First-principles data

| formula | space group | system | theory | volume [Å^3/atom] | experimental value |
|---|---|---|---|---|---|
| CaIn2Sb | P4/mmm | at 3 GPa | AM05 | 24.6 | - |
| In3 Ni3 Pd2 | P-62m, No. 189 | - | MACE-MPA-0 (machine-learned potential) | 16.6 | - |
| Cu2 Mo2 Nb3 | R3m, No. 160 | at a pressure of 4.5 GPa | r2SCAN | 15.6 | - |
| C2 Cr3 | Pnma, No. 62 | at a pressure of 1.5 GPa | r2SCAN | 8.6 | C2 Cr3 (Pnma) at ambient pressure: volume = 9.02 Å³/atom (diffraction) |
| Ga3Al3N5As | Pmm2 | - | PBEsol | 12.4 | - |
| Ti4 W5 | P-3m1, No. 164 | (10-10) biaxial strain, ε = +1% | r2SCAN | 16.2 | - |
| Ga1 Mn3 Zr2 | R-3m, No. 166 | at a pressure of 5 GPa | PET-OMat-S (machine-learned potential) | 14.4 | - |
| Hg1 Mg2 Se2 Te1 | Cm, No. 8 | - | LDA+U | 28.3 | - |